Simulation summary

| Compound | Symmetry | System | Functional | Atomic volume [Å³ per atom] | experiment |
|---|---|---|---|---|---|
| germanium(IV) selenide | P-3m1, no. 164 | - | LDA | 21.2 | - |
| ZrTi3O8 | P-4m2 | +1.5% uniaxial strain along [001] | PBE | 12.5 | - |
| NiZn₂Te₃ | Imm2, no. 44 | - | PBE | 27.4 | - |
| Sc₄GaN₅ | C2/m, no. 12 | under biaxial strain of -2% in the (100) plane | PET-OMat-S (machine-learned potential) | 10.9 | - |
| NaLiCrO3 | P1 | - | PBE+U | 9.9 | - |
| AgAl | P-6m2, no. 187 | - | PBEsol | 16.2 | AgAl (R-3m): volume 17.18 Å³/atom (diffraction) |
| lanthanum gallium oxide | C2/m, no. 12 | - | PBEsol | 14.8 | LaGaO3 (Pnma): volume 11.78 Å³/atom (diffraction) |
| Pb2ZrTiO6 | R3m | - | MACE-MPA-0 (machine-learned potential) | 14.1 | - |